formula, symmetry, theory, remark, net magnetic moment [μB per atom], measured
Cs2CdI2Cl2, I4/mmm, HSEsol, -, 0.00, -
Co2Rh2Pt, P41212, r2SCAN, -, 1.28, -
NaFeCrO5, C2/c, r2SCAN, -, 0.00, -
Ca2MnCrO6, P21/c, r2SCAN, -, 0.10, -
hexagonal MnPtGa, P63/mmc, r2SCAN, -, 1.36, "saturation moment per atom = 0.8767 μB (Ni2In type, powder, 4 K, VSM magnetometry)"
(PBr3)(P4O9), R3m, r2SCAN+D3, -, 0.00, -
MgMnTc2O6, R3, r2SCAN+U, the magnetic order is undecided, 0.00, -
Sc2Ni6B, P4/mmm, r2SCAN, -, 0.04, -
KPrTe4, P4/nbm, PBE, 4f moments left out, 0.00, -
V2FePt3, P2/c, r2SCAN, -, 0.00, -
inverse Heusler Fe2RuSi, -, r2SCAN, -, 1.30, Fe2RuSi (Fm-3m): saturation moment per atom = 1.218 μB (saturation magnetization at 5 K)
MnPS4, C2/m, r2SCAN+rVV10, -, 0.67, -
HgTeS3, Pnma, r2SCAN+rVV10, -, 0.00, -
Sr2PbTiO6, P21/c, r2SCAN, -, 0.00, -
Sr2(BH4)3Cl, Cmcm, r2SCAN, -, 0.00, -
CaCu3V4O12, Im-3, PBE, -, 0.03, -
(S4)(PF6)2, P-1, r2SCAN, -, 0.00, -
MgMn2TeCl4, P-3m1, r2SCAN+U+rVV10, -, 0.00, -
Cu3Mn5O12, Immm, r2SCAN, -, 0.70, -
CaMn2Al2, I4/mmm, r2SCAN, -, 0.00, -
Ca2ZnWO6, P21/c, r2SCAN, -, 0.00, -
La2MgSi2, P4/mbm, r2SCAN+rVV10, -, 0.00, -
Th2Co9Ni8, R-3m, r2SCAN, -, 0.94, -
LiMnCl4, Fdd2, r2SCAN+U+rVV10, -, 0.67, -